Calculated properties

tantalum ditelluride (TaTe2) [P6_3/mmc, hexagonal] / rev-vdW-DF2 / volume per atom: 28.1 Å^3/atom; vs experiment: TaTe2 (C2/m): volume 26.32 Å³/atom (diffraction)
nickel disilicide (NiSi2) [Fm-3m, cubic] / GFN1-xTB (tight binding) / elastic modulus C11: 95.03 GPa / elastic modulus C12: 98.21 GPa / elastic modulus C44: 18.27 GPa
Ta2NbC3 [P-6m2, hexagonal] / LDA / mean density of states in a window of roughly ±0.2 eV centred on EF: 0.827 states/eV per atom
NaBiZr2O6 [P4mm, tetragonal] / MACE-MPA-0+D3(BJ) (machine-learned potential) / volume per atom: 14.8 Å^3/atom